Simulation summary

We ran DFT-PBE on the hafnium titanium oxide Hf2TiO6 [Immm, #71] and found that its theoretical band gap is 1.69 eV.
We ran SCAN on intermetallic W2Al3 [Fmmm, #69] and found that its theoretical band gap is 0.00 eV.
We ran DFT-PBEsol on AlInC3N6 [R3c] and found that its average electron effective mass is 0.94 m_e.
We ran PBEsol+U on the copper chromium tin sulfide CuCrSnS4 [Imma, #74] and found that its net spin moment is 0.00 μB per atom.
In the lab, GeO2 (rutile, P42/mnm) at ambient pressure shows an optical gap of 5.35 eV (direct-allowed transition). When beta-quartz GeO2 (under 6 GPa) is calculated with r2SCANh, the theoretical smallest direct gap is 4.988 eV.
Experimentally, unstrained Fe2PO5 (Pnma) has an ordered moment of 4.22 μB (for Fe, the larger of two iron sites, at 12.1 K). When β-Fe2PO5 (uniaxial [110] strain of -1%) is calculated with DFT-r2SCAN, the density of states within about 0.4 eV of the Fermi energy is 0.132 states/eV per atom, the highest spin moment of any atom is 3.897 μB, the energy difference ΔE with respect to the unstrained lattice is 0.780 meV atom⁻¹ and the uniaxial stress (tension positive) is -2.092 GPa.
When unstrained OsSi (cubic FeSi type, P213) is measured, the band gap is 0.34 eV (300 K). We ran B3LYP on FeSi-type OsSi (-2% isotropic strain within the (111) plane) and found that its theoretical band gap is 1.42 eV.
We ran MACE-MPA-0 (machine-learned potential) on Co3Ni5B4 [Amm2] (at 4 GPa) and found that its average volume per atom is 8.6 Å³/atom.
We ran HSE06@PBE on the lithium bismuth oxide LiBiO2 [P4mm, #99] (remark: doubtful: the step to a band edge, which was taken from another method's bands, may not hold here) and found that its theoretical smallest direct gap is 2.022 eV.
When ordered CdS0.2Te0.8 [R3m, #160] (uniaxial [11-20] strain of +1.6%) is calculated with DFT-PBEsol, the unit-cell edge length a is 4.493 Å, the lattice constant c is 54.93 Å, the calculated density is 5.666 g/cm3, the mean nearest-neighbor separation is 2.724 Å, the distance from tellurium to the closest atom in its first coordination shell is 2.787 Å and the maximum distance from Te to its first-shell neighbors is 2.814 Å.
When CoPt2NiAl4 [Amm2] (+3% biaxial strain in the (001) plane) is calculated with DFT-PBEsol, the average volume per atom is 13.4 Å³/atom.
When ordered Mg0.75Zn0.25O [C2/c, #15] is calculated with DFT-PBE, the E_rel (reference: C2/m ordering, 42% unlike pairs) is 0.000 meV atom⁻¹.